First-principles data

Crystal, Space group, Case, Theory, Remark, Mean atomic volume [Å3/atom], experimental value
tetragonal ordered Ga0.75Al0.25P, P-4m2, -, DFT-PBEsol, -, 20.2, -
FeCo2Te4, C2/m, -, r2SCAN+rVV10, doubtful, 20.3, -
rhombohedral GaAlO3, R-3, -2% [11-20] uniaxial strain, MACE-MPA-0 (machine-learned potential), -, 9.3, -
SiGeN2F2, Cmmm, at 6 GPa, PBE+D3(BJ), -, 9.7, -
cubic Na2OsBr6, Fm-3m, -, MACE-MPA-0 (machine-learned potential), -, 31.6, -
CoNi2O4 spinel, Fd-3m, -, DFT-r2SCAN, -, 9.7, -
orthorhombic PtPdSi2, Pmn2_1, 6 GPa, DFT-PBE, -, 14.7, -
TiCd, P4/nmm, -, WC, -, 18.1, volume = 18.88 Å³/atom (diffraction)
Ru4Pt2NiAl7, P4mm, +2.4% uniaxial strain along [110], DFT-PBEsol, -, 13.4, -
monoclinic ordered PtPdGe0.5Si1.5, Pm, -, DFT-PBEsol, -, 15.0, -
trigonal Al3PAsSb, P3m1, ε_biax = -1.5% in the (0001) plane, DFT-r2SCAN, -, 23.6, -
TiRuIrAl, P4mm, -1.5% uniaxial strain along [001], DFT-PBEsol, -, 13.7, -